Simulation summary

* Ti2Mo2Ru (I4/mmm), +2.4% uniaxial strain along [100]: PBEsol volume per atom 15.0 Å³/atom
* TaNb3C2N2 (P3m1): PBEsol volume per atom 11.0 Å³/atom
* intermetallic Ta₅W₃ (P4/mmm), ε_[001] = -0.8%, uniaxial: r2SCAN volume per atom 17.1 Å³/atom
* SiCl₃ (R-3), at 1.5 GPa: r2SCAN+D3(BJ) volume per atom 25.2 Å³/atom
* intermetallic Ca₂Ru₂Zn (Immm): r2SCAN volume per atom 20.6 Å³/atom
* MoRuAl (P-6m2): r2SCAN+rVV10 volume per atom 14.5 Å³/atom
* Pb2Cd2SSe3 (R3m): r2SCAN volume per atom 32.4 Å³/atom
* ZrPd2Si3 (I4/mmm): PBEsol volume per atom 15.9 Å³/atom
* SO₂ (sulfur(IV) oxide) (Aea2), ε_[100] = -0.8%, uniaxial: rev-vdW-DF2 (remark: doubtful: two programs disagree under rev-vdW-DF2) volume per atom 17.2 Å³/atom; vs experiment: unstrained SO2 (Aea2): volume = 18.45 Å³/atom (143 K, diffraction)
* Sc₈B₂N₂Se₃S (C2/m): BEEF-vdW volume per atom 16.5 Å³/atom
* intermetallic TaNbCo₄Mo₂ (P-4m2): r2SCAN volume per atom 13.3 Å³/atom
* Nb₅CN₄ (R-3m), at 3 GPa: PET-OMat-S (machine-learned potential) volume per atom 11.0 Å³/atom
* C4H5NO4S (P-1), +3% biaxial strain in the (001) plane: HSE06+D3 volume per atom 10.4 Å³/atom; vs experiment: unstrained C4H5NO4S (P-1): volume = 10.29 Å³/atom (150 K, diffraction)
* zinc blende beryllium sulphide (F-43m), biaxially strained by -1.5% in the (111) plane: r2SCAN volume per atom 14.1 Å³/atom
* PbCdSn2Se4 (P2/m): PBEsol volume per atom 25.9 Å³/atom
* MgCd₂SnO₄ (magnesium cadmium tin oxide) (Imm2), at 5 GPa: r2SCAN volume per atom 14.2 Å³/atom
* Hf₄Si₂AsS (P-6m2): MS-PBEl volume per atom 18.9 Å³/atom
* CaY₂O₄ (calcium yttrium oxide) (Fd-3m): r2SCAN-L volume per atom 15.7 Å³/atom
* HfSe3 (P21/m), +1% uniaxial strain along [100]: rev-vdW-DF2 volume per atom 23.6 Å³/atom
* intermetallic Hf₃Ti₂In₃ (Immm): r2SCAN volume per atom 20.4 Å³/atom
* Cd₃ZnS₂Te₂ (Pm): PBEsol volume per atom 27.8 Å³/atom
* sellaite (magnesium fluoride): CHGNet 0.3.0 (machine-learned potential) volume per atom 11.3 Å³/atom; vs experiment: volume = 10.88 Å³/atom (diffraction)
* C14H4S12 (P-1), at 6 GPa: r2SCAN+D3(BJ) volume per atom 12.2 Å³/atom; vs experiment: C14H4S12 (P-1) at ambient pressure: volume = 15.67 Å³/atom (292 K, diffraction)
* GeBi₂S₂Te₂ (Imm2): PBEsol volume per atom 29.0 Å³/atom
* SnGe₄Se₅ (C2/m): r2SCAN volume per atom 23.2 Å³/atom
* AgCu2Sn4 (R-3m): r2SCAN volume per atom 21.4 Å³/atom
* intermetallic Rh₄Ru (R-3m): PBEsol volume per atom 13.5 Å³/atom
* NbAs₆O₁₂ (R-3): PBEsol volume per atom 14.2 Å³/atom
* intermetallic Zr₄PtCu (I422), biaxially strained by +1% in the (100) plane: EAM (force field) volume per atom 19.6 Å³/atom
* Cs₃RuO₄ (cesium ruthenium oxide) (I4/mmm): r2SCAN volume per atom 22.9 Å³/atom
* Li₂HPS₄ (P1), ε_[100] = -3%, uniaxial: PET-MAD-S 1.6+D3(BJ) (machine-learned potential) volume per atom 18.2 Å³/atom
* intermetallic MoIrAu (P2₁/m): MACE-MPA-0 (machine-learned potential) volume per atom 15.7 Å³/atom